Computed values

* cesium gold sulfide (CsAu3S2) (space group P-3m1, no. 164): r²SCAN+rVV10 mh* along the heaviest direction 1.39 m_e, energy separation to the next band at the valence band maximum 0.00 eV, minimum CB to CB+1 separation ΔE_min around the CBM 0.00 eV, smallest separation ΔE_min to the next band for near-edge hole states 0.00 eV
* technetium iridium carbide (Tc2Ir7C) (space group P3m1, no. 156): time-dependent r²SCAN main peak position of the TDDFT energy-loss function 33.2 eV
* L10 PtZn (space group P4/mmm): phonons alone in r²SCAN, at 300 K mean free path of conduction electrons at 300 K with the r2SCAN meta-GGA 36.8 nm
* Fe-Ir compound FeIr (space group Pm-3m, no. 221): DFT (r2SCAN) volume per atom 13.4 Å³ per atom
* cinnabar (HgS) (space group P3_221, no. 154): HSE06+D3 volume per atom 23.0 Å³ per atom [measured: volume 23.55 Å³/atom (diffraction)]
* cesium tantalum tungsten oxide (CsTaWO6) (space group R3m, no. 160): DFT (r2SCAN) volume per atom 14.5 Å³ per atom
* InGaTeO6 (space group P312, no. 149), gap: HSE06, wavelength: 1064, thickness: 500: r²SCAN with independent particles and HSE06's gap, at long wavelengths n(0) (IPA) 1.97, IPA birefringence Δn(0) in the static limit 0.050
* CsBrF (space group I4/mmm, no. 139): DFT (r2SCAN) ρ_calc 4.16 g/cc, signed distance to the hull of all other phases (positive above) -18 meV per atom, E_coh 2.93 eV atom⁻¹
* KNaSiF6 (space group R3, no. 146): HSE06, on the structure from r²SCAN, of the electrons alone, at long wavelengths refractive index n (HSE06) 1.332, birefringence Δn calculated with HSE06 0.002
* NaAu4Zn4 (space group P4/mbm): DFT (r2SCAN) volume per atom 18.7 Å³ per atom
* zirconium titanium antimonide (Zr8Ti2Sb7) (space group P-31m, no. 162): DFT (r2SCAN) K0 117 GPa, modulus of elasticity in shear 55 GPa, Young's modulus 143 GPa
* SrCdAsF (space group P4/nmm, no. 129), temperature: 300: r²SCAN+rVV10 maximum directional lattice thermal conductivity at 300 K from the Boltzmann transport equation with r2SCAN 3.25 W/(m·K), vdW-corrected r2SCAN phonon thermal conductivity κph in the direction of poorest heat conduction at 300 K 1.95 W/(m·K), maximum-to-minimum directional phonon thermal conductivity ratio at 300 K from vdW-corrected r²SCAN 1.7, mean κ_lat at 300 K with no phonon–isotope scattering (r2SCAN phonon BTE) 2.82 W/(m·K), mean phonon Γ/ω (r2SCAN+vdW, 300 K) 2.7 %, wave-like tunneling fraction of the lattice thermal conductivity at 300 K from the Boltzmann transport equation with r2SCAN 4 %
* Y-Sc compound YSc (space group Fd-3m, no. 227): PBEsol, fully quasi-harmonic fully quasi-harmonic average linear thermal expansivity at 300 K using the PBEsol functional 11.9 ×10⁻⁶ K⁻¹
* sodium yttrium fluoride (NaYF4) (space group P3, no. 143): r²SCAN+rVV10 ΔHf -4.06 eV atom⁻¹ [measured: NaYF4 (alloy, P-6): formation enthalpy -2311 kJ/mol (298 K, oxide melt solution calorimetry)]
* yttrium scandium chloride (YScCl3) (space group C2/m, no. 12), gap: own, wavelength: 1550, thickness: 500: r²SCAN+rVV10 with independent particles and r²SCAN+rVV10's gap, where absorption reaches 1 per μm (remark: by direct transitions alone, 0.10 eV above the indirect gap) photon energy at which the absorption coefficient reaches 1 μm⁻¹ 0.97 eV
* strontium platinum phosphide (SrPtP) (space group P6_3/mmc, no. 194): r²SCAN+rVV10, for the best-conducting or the mean polarisation lowest plasmon energy for the electric field along the most conductive direction or averaged over directions 3.45 eV